At the PET-OMat-S (machine-learned potential) level, hafnium vanadium magnesium carbide (HfV₃Mg₂C₂) (P3m1) shows a lowest zone-center optical phonon frequency (negative if imaginary) of 44.04 cm^-1.

At the GGA-PBEsol level, Pb3SnSe3Te (Amm2) shows a volume of 29.1 Å³ per atom.

According to HSE, HfSiO₄ (hafnium orthosilicate) (F-43m) (uniaxial strain ∥ [110]: +1.2%) has a theoretical electronic band gap of 6.27 eV. In experiments on unstrained HfSiO4 (amorphous), the band gap is 6.0 eV.

According to PET-OMat-S (machine-learned potential), α′-Ag₃In (uniaxial strain ∥ [111]: +2.4%) has an energy difference ΔE with respect to the unstrained lattice of 2.573 meV/atom and a uniaxial stress (tension positive) of 1.735 GPa.

According to HSE, ZrB₁₂ (zirconium dodecaboride) (Fm-3m) has a volume of 7.7 Å³ per atom. In the lab, it shows a volume of 7.82 Å³/atom (293 K, diffraction).

At the r²SCAN level, Cd3Zn3S2Se4 (Pm) (-0.8% biaxial strain in the (001) plane) shows a unit-cell parameter a of 7.051 angstrom, a cell parameter along the b axis of 4.059 angstrom, a unit-cell edge length c of 10.19 angstrom, a density of 5.202 g/cm³, a mean nearest-neighbour distance of 2.452 angstrom and a minimum first-shell distance around Cd of 2.539 angstrom.

According to r²SCAN, Sc5NiAg4 (P4/mmm) has a volume of 19.0 Å³ per atom.

At the GGA-PBEsol level, PtPdGe₂Si₂ (R-3m) shows a volume of 17.0 Å³ per atom.